crystal	symmetry	case	measured	method	remark	result
Zn2NH3Se2	Pmn21, orthorhombic	arsenic dopant on a selenium site (As_Se)	-	r2SCAN+rVV10, against HSE06's band edges	-	dopant acceptor ionization energy EA − EV 0.96 eV; distance of the deepest charge transition level from the closer band edge 0.96 eV
α-TiY2O5	-	-	-	r2SCAN	-	εs 15
columbium	P42/mnm, tetragonal	-	Nb (Im-3m): shear modulus 38.25 GPa (averaged experimental value referred to 0 K); Nb (bcc, Im-3m): Young's modulus 104.9 GPa	r2SCAN	-	G-modulus 33 GPa; Young modulus 92 GPa
SbAs3O9	Cc, monoclinic	-	-	r2SCAN	-	ρ_calc 4.21 g/cc; cohesive energy 4.04 eV/atom
spinel Al2HgS4	-	-	Al2HgS4 (I-4): volume 22.07 Å³/atom (diffraction)	r2SCAN+rVV10	-	atomic volume 19 A^3/atom
RhPtSe2Cl2	P21/m, monoclinic	-	-	rev-vdW-DF2	-	ΔEf -0.5 eV/atom
tin(IV) oxide (0001) surface	P-3m1, trigonal	-	SnO2 (P42/mnm): ionisation energy 8.6 eV	r2SCAN+rVV10	-	valence band maximum below the vacuum level 8.6 eV
AgYBaSeS2	P21/m, monoclinic	-	-	DD-RSH-CAM with spin-orbit coupling	-	computed difference between the lowest direct and fundamental band gaps (E_dir − Eg) in DD-RSH-CAM 0.07 eV
LuGe	P-62m	-	-	r2SCAN	-	B0 80 GPa
BiCu2SbS4	P21/m	-	-	r2SCAN+D4	-	G-modulus 28 GPa; Young modulus 73 GPa
Pd3Ga intermetallic	P63/mmc, hexagonal	(10-10) facet	-	r2SCAN	-	surface energy γ 1.2 J/m2
CrWO6 (chromium tungsten oxide)	P-1, triclinic	(0 1 0) facet, spin-paired calculation	-	r2SCAN+U+rVV10	-	surface energy γ 0.4 J/m2
CaY4N4 (calcium yttrium nitride)	P2/m, monoclinic	-	-	r2SCAN	the magnetic order is undecided	net spin moment 0.0 μB per atom
Sc6WN8 (scandium tungsten nitride)	Fm-3m, cubic	(3 1 1) facet	-	LDA	-	surface energy γ 2.2 J/m2
Al17Lu4Gd8Si3O45N3	P1, triclinic	-	-	r2SCAN+U, at the ground state's structure	-	estimated energy separation from the Ce³⁺ 5d state to the conduction band minimum 0.35 eV
Mo16V16O87Se	Cm, monoclinic	-	-	r2SCAN+rVV10	-	ΔEf -2.2 eV/atom
UV2O10Se	P-1, triclinic	-	-	r2SCAN+rVV10	-	atomic volume 15 A^3/atom
ScLaSe2S	Pnma, orthorhombic	-	-	r2SCAN	-	atomic volume 25 A^3/atom
BiRhS (bismuth rhodium sulfide)	P213, cubic	-	-	r2SCAN+rVV10	-	elongation of the equilibrium morphology 1; Wulff shape flatness 1; proportion of the equilibrium particle surface occupied by the dominant facet type 37 %; average surface energy of the equilibrium crystal shape 1.20 J/m2; formation energy at a particle size of 5 nm -0.333 eV/atom
germanium ditelluride	I-42d, tetragonal	-	GeTe2 (phase not stated): optical gap 0.84 eV (film, annealed at 60 °C, partly crystallised, Tauc plot)	HSE06 with spin-orbit coupling	-	computed band gap 0.6 eV
Zr2Cd3	R-3m	(01-12) surface	-	PBEsol	-	E_vac − EF 4.1 eV
PbBe4TiO7	F-43m	-	-	an optimally tuned hybrid with spin-orbit coupling	-	computed band gap 4.5 eV
Sr2MnTiO6 (strontium manganese titanium oxide)	P4/mbm, tetragonal	-	-	r2SCAN	-	maximum magnetic moment on an individual atom 2.41 Bohr magnetons; spontaneous magnetization 0.00 T; E(lowest non-FM order) − E(FM) -65 meV per magnetic atom
Nb18BiSb10Te31	P3m1, trigonal	hydrogen interstitial (H_i)	-	r2SCAN+rVV10	-	binding energy Eb of one inserted H atom -1.09 eV; lattice volume expansion due to a single hydrogen interstitial 4.0 Å3; change in total magnetic moment of the cell on adding one H atom 0.00 Bohr magnetons